DFT results

DFT-PBEsol run on NaNbS2 (P63/mmc), -1.5% uniaxial strain along [0001], other dimensions held finished: calculated smallest direct gap = 1.456 eV
GW (G0W0@PBEsol) run on 2H-carborundum (P63mc, #186), biaxial ε∥ = +1.6%, (0001) plane finished: calculated smallest direct gap = 4.755 eV [observed: unstrained SiC (3C, F-43m): smallest direct gap = 6.0 eV (298 K)]
HSE06@PBE run on MgCN2 (R-3m), -1.2% biaxial strain in the (0001) plane finished: calculated smallest direct gap = 5.958 eV
B3LYP run on β-dimagnesium silicide, biaxial ε∥ = -0.75%, (001) plane finished: calculated smallest direct gap = 3.108 eV [observed: unstrained Mg2Si (fluorite, Fm-3m): smallest direct gap = 2.1 eV (Γ15 to Γ1 transition, from optical spectra)]
DFT (LDA) run on alpha-quartz beryllium difluoride finished: calculated smallest direct gap = 8.189 eV
DFT-HSE06 run on In2GaN3 (P-3m1), on the lattice of Sc2GaN3 finished: calculated smallest direct gap = 2.370 eV
SCAN run on α-germanium(II) telluride, under uniaxial strain of -3% in the [1-100] direction (remark: doubtful: the gap is so narrow that the bands may be crossed or inverted) finished: calculated smallest direct gap = 0.409 eV
PBE0@PBE run on LiZnN (F-43m), +3% biaxial strain in the (111) plane (remark: doubtful: a single step from semilocal orbitals may not be sound here) finished: calculated smallest direct gap = 2.110 eV [observed: unstrained LiZnN (F-43m): band gap = 1.91 eV (at an unstated temperature)]
LDA (VWN) run on trigonal Al2InPAs2 (P3m1, #156) finished: calculated smallest direct gap = 0.798 eV
DFT-PBEsol run on cubic boron nitride, biaxial ε∥ = +1%, (001) plane finished: calculated smallest direct gap = 8.570 eV [observed: BN (hexagonal (layered), P63/mmc): smallest direct gap = 6.42 eV (film, 300 K, photocurrent excitation spectroscopy)]
GW (G0W0@PBE) run on orthorhombic iron diphosphide (FeP2) (Pnnm, #58), in the RuP2 lattice finished: calculated smallest direct gap = 0.693 eV
PBEsol+D3 run on low quartz (silicon(IV) oxide), +3.6% uniaxial deformation along [0001], cell otherwise fixed finished: calculated smallest direct gap = 5.930 eV [observed: unstrained SiO2 (P42/mnm): optical gap = 8.75 eV (single crystal, 290 K, optical absorption threshold)]
DFT-r2SCAN run on B2NAs (P-4m2), +2% biaxial strain in the (100) plane, other dimensions held (remark: doubtful: the gap is so narrow that the bands may be crossed or inverted) finished: calculated smallest direct gap = 0.110 eV
GLLB-SC run on akimotoite (MgSiO3) (R-3), at 6 GPa finished: calculated smallest direct gap = 10.25 eV [observed: MgSiO3 (enstatite, Pbca) at ambient pressure: band gap = 8.8 eV (300 K, normal-incidence specular reflectance)]
DFT-PBEsol run on AlSb (F-43m), at 2 GPa finished: calculated smallest direct gap = 1.731 eV [observed: AlSb (F-43m): smallest direct gap = 2.22 eV (single crystal, 300 K, p-type, electroreflectance)]
B3LYP run on zinc-blende aluminum monophosphide, ε_biax = +2% in the (001) plane, all other strains zero finished: calculated smallest direct gap = 4.358 eV [observed: unstrained AlP (F-43m): smallest direct gap = 3.62 eV]
DFT-HSE06 run on B1 barium monosulfide finished: calculated smallest direct gap = 3.218 eV [observed: smallest direct gap = 3.94 eV (NaCl structure, 2 K, at X)]
DFT-HSE06 run on CdHgSe2 (P-4m2) finished: calculated smallest direct gap = 0.345 eV
BLYP run on MgS (P63mc) finished: calculated smallest direct gap = 3.614 eV
DFT-PBEsol run on zinc-blende gallium(III) antimonide (F-43m, #216) (remark: doubtful: the gap is so narrow that the bands may be crossed or inverted) finished: calculated smallest direct gap = 0.019 eV [observed: band gap = 0.73 eV (zincblende, 300 K)]
DFT (LDA) run on tetragonal ordered Ga0.5Al0.5N (P4/nmm, #129) finished: calculated smallest direct gap = 2.024 eV
WC run on trigonal AlGa2P2As (P3m1, #156) finished: calculated smallest direct gap = 1.398 eV
HSE06@PBE run on rosiaite (lead metaantimonate), biaxial ε∥ = -1%, (0001) plane finished: calculated smallest direct gap = 3.614 eV
DFT-PBE run on tetragonal zirconium(IV) silicate (ZrSiO4) (I41/amd, #141) finished: calculated smallest direct gap = 4.806 eV